Crystal  Space group  System  observed  Method  Remark  Result
cubic SrF2  Fm-3m  started as Pnma  volume = 15.54 Å³/atom (diffraction)  r²SCAN  doubtful: a label or description may not fit the structure that was computed  volume per atom 16.2 Å³ per atom
orthorhombic BaSi2  Pnma  +1.5% uniaxial strain along [001], other dimensions held  -  r²SCAN  -  nearest-neighbor distance averaged over all atoms 2.739 Å; shortest Si nearest-neighbour distance 2.389 Å; maximum distance from Si to its first-shell neighbors 2.416 Å
orthorhombic LaGa3  Pmmn, no. 59  -  -  rev-vdW-DF2  -  electronic DOS in a window of about ±0.2 eV centered on the Fermi energy 0.279 states/eV per atom
rhombohedral ZrSe2 (zirconium diselenide)  R-3m, no. 166  -  ZrSe2 (hexagonal, P-3m1): density = 5.48 g/cm³  r2SCAN+rVV10  -  volumetric mass density 5.233 g/cm3; nearest-neighbor distance averaged over all atoms 2.692 Å; unit cell dimension a 3.791 Å; cell parameter along the c axis 19.05 Å; ⟨d⟩ from the Zr site to its 6 NNs 2.692 Å
trigonal RbSnAs  P3m1, no. 156  -  -  r²SCAN  without LO-TO splitting  highest-frequency Γ mode without LO–TO splitting 211 cm-1
orthorhombic In3BAs3Sb  Pmm2, no. 25  -  -  PET-MAD-S 1.6 (machine-learned potential)  -  arithmetic mean of the Voigt and Reuss shear moduli 27.34 GPa; aggregate Young's modulus Y (VRH) 70.79 GPa; Poisson's ratio (Voigt–Reuss–Hill average) 0.295; Vickers hardness (empirical model) 4.129 GPa; aggregate compressional wave velocity V_P 4.034 km/s; isotropic aggregate V_S 2.177 km/s
CGe2Pb5  I-42m  -  -  r²SCAN  -  volume per atom 30.2 Å³ per atom
tetragonal Cs2YbCl4  I4/mmm, no. 139  +0.75% (001) biaxial strain  -  r²SCAN  without LO-TO splitting  highest-frequency Γ mode without LO–TO splitting 235 cm-1
tetragonal Mg2Pt5Cu  I4/mmm, no. 139  -  -  r2SCAN+SOC  -  electronic DOS in a window of about ±0.2 eV centered on the Fermi energy 0.562 states/eV per atom
orthorhombic Cd2HgSTe2  Imm2, no. 44  -  -  GW (G₀W₀@HSE06)  -  calculated E_g 0.99 eV
rhombohedral CsPbBr3 (cesium lead bromide)  R-3c, no. 167  +1.5% (0001) biaxial strain  -  ωB97X  -  calculated E_g 6.64 eV
monoclinic WAlO4  P21/c, no. 14  -  -  AM05  -  enthalpy of formation -2.34 eV per atom